Simulation summary

the silver manganese thallium oxide AgMn2TlO4 [P6_3/mmc] was studied in DFT (r2SCAN), where its max. atomic spin moment m_s equals 3.790 μ_B.
A freestanding sheet of vanadium diselenide (under an in-plane biaxial strain of +1.6%) was studied in hybrid DFT (HSE06) (remark: not the ground state), where its max. atomic spin moment m_s equals 1.325 μ_B.
Within WC, the lanthanum iron scandium oxide La2FeScO6 [R-3] (uniaxially strained by +1.5% along [0001]) is found to have a max. atomic spin moment m_s of 3.919 μ_B.
the potassium silver iron oxide KAgFeO2 [Cccm] was studied in DFT (r2SCAN), where its max. atomic spin moment m_s equals 3.790 μ_B.
CaLaCo3O7 [P21] was studied in PBE+U, where its max. atomic spin moment m_s equals 2.930 μ_B.
Within DFT (PBE), the Pd-V-Cr-Bi compound Pd3VCrBi4 [P6_3/mmc] is found to have a max. atomic spin moment m_s of 2.740 μ_B.
Within PBE+U, silver chromium diselenide [R3m] (+1% biaxial strain parallel to (0001), zero out-of-plane strain) is found to have a max. atomic spin moment m_s of 3.423 μ_B, an E(ε) − E(0) of 1.568 meV per atom and an average in-plane stress (tensile positive) of 1.151 GPa. Measurements on unstrained AgCrSe2 (R3m) find an ordered moment of 2.7 μB (for Cr, neutron diffraction).
Within PBE+U, the iron manganese titanium oxide FeMn2Ti2O8 [Cmce] is found to have a max. atomic spin moment m_s of 4.300 μ_B.
the tin cobalt vanadium oxide SnCoVO4 [Imma] was studied in PBE+U, where its max. atomic spin moment m_s equals 2.690 μ_B.
Within PBE+U, the gadolinium rhodium antimonide Gd4Rh7Sb6 [Im-3m] is found to have a max. atomic spin moment m_s of 6.900 μ_B.
Within DFT (PBEsol), the Mn-Co-Pb-Ga compound MnCo3PbGa3 [R3] (under biaxial strain of -2% in the (0001) plane) is found to have a max. atomic spin moment m_s of 2.978 μ_B, an E(ε) − E(0) of 5.566 meV per atom and an average in-plane stress (tensile positive) of -3.375 GPa.
the barium gadolinium ruthenium oxide Ba2GdRuO6 [C2/m] was studied in PBE+U, where its max. atomic spin moment m_s equals 6.840 μ_B.
Within DFT (r2SCAN), Lu2NiSi4O12 [C2/m] is found to have a max. atomic spin moment m_s of 1.730 μ_B.
Within HSE03, the cadmium manganese telluride CdMnTe2 [Cm] (uniaxially strained by +1.5% along [010]) is found to have a max. atomic spin moment m_s of 4.419 μ_B.
the lanthanum palladium cobalt oxide La4PdCoO8 [C2/m] was studied in hybrid DFT (HSE06), where its max. atomic spin moment m_s equals 2.522 μ_B.
MgCoGeO4 [Imma] (under biaxial strain of +1% in the (010) plane) was studied in DFT-LDA, where its max. atomic spin moment m_s equals 2.489 μ_B.
Within DFT (r2SCAN), the vanadium iron silver oxide V7FeAg4O16 [Pm] is found to have a max. atomic spin moment m_s of 4.090 μ_B.
Within DFT (PBEsol), Sn2SbVO6 [Pmm2] (remark: doubtful) is found to have a max. atomic spin moment m_s of 0.552 μ_B.
EuH2 [Pnma] (-0.75% biaxial strain in the (001) plane) was studied in DFT (PBEsol), where its max. atomic spin moment m_s equals 6.579 μ_B, its E(ε) − E(0) equals 0.575 meV per atom and its average in-plane stress (tensile positive) equals -0.754 GPa.
the silver nickel platinum oxide Ag2NiPtO4 [Pc] was studied in DFT (r2SCAN), where its max. atomic spin moment m_s equals 1.570 μ_B.
chromium(II) iodide [P2_1] (uniaxial ε_[100] = -3%, ε_⊥ = 0) was studied in PBE+D3(BJ), where its max. atomic spin moment m_s equals 3.368 μ_B, its E(ε) − E(0) equals 6.397 meV per atom and its uniaxial normal stress (compression negative) equals -2.076 GPa. Measurements on unstrained CrI2 (Cmc21) find an ordered moment of 2.95 μB (for Cr, 8 K, time-of-flight neutron powder diffraction).
the hafnium titanium vanadium oxide HfTi2VO8 [P2] (+1.6% biaxial strain parallel to (010), zero out-of-plane strain) was studied in DFT (PBEsol), where its max. atomic spin moment m_s equals 0.721 μ_B, its E(ε) − E(0) equals 8.450 meV per atom and its average in-plane stress (tensile positive) equals 7.843 GPa.
lead iron tantalate [Fm-3m] (uniaxially strained by +2% along [111]) was studied in DFT (r2SCAN) (remark: not the ground state), where its max. atomic spin moment m_s equals 3.969 μ_B, its E(ε) − E(0) equals 3.695 meV per atom and its uniaxial normal stress (compression negative) equals 4.556 GPa. When unstrained Pb2FeTaO6 (alloy, R3m) is measured, the ordered moment is 3.08 μB (for Fe, 10 K, neutron powder diffraction).
Gd2Fe12Si7 [P-6] was studied in PBE+U, where its max. atomic spin moment m_s equals 6.970 μ_B.
the zirconium tungsten titanium oxide Zr2WTiO8 [Pm] was studied in LDA+U, where its max. atomic spin moment m_s equals 0.000 μ_B.
Within PBE+U, the Mg-Gd-Cu compound Mg2GdCu9 [P6_3/mmc] is found to have a max. atomic spin moment m_s of 6.930 μ_B.
Within DFT (r2SCAN), Bi2CrMnO6 [C2/c] is found to have a max. atomic spin moment m_s of 3.750 μ_B.
Ta3VS7Se [P3m1] was studied in PBE+D3(BJ), where its max. atomic spin moment m_s equals 0.612 μ_B.
Within hybrid DFT (HSE06), CoSO4 [Cmcm] (at 1.5 GPa) is found to have a max. atomic spin moment m_s of 2.622 μ_B. When CoSO4 (CrVO4 type, Cmcm) at ambient pressure is measured, the ordered moment is 3.3 μB (for Co).
the iron zinc oxide FeZn5O6 [Cm] was studied in PBEsol+U, where its max. atomic spin moment m_s equals 3.759 μ_B.
the lithium molybdenum oxide Li4MoO4 [I4/m] was studied in DFT-LDA (remark: doubtful: the k-mesh, or the interpolation on it, may be too coarse), where its max. atomic spin moment m_s equals 0.251 μ_B.
Co2GeWO7 [Cm] (in the Co2SnWO7 lattice) was studied in DFT (PBE), where its max. atomic spin moment m_s equals 2.577 μ_B.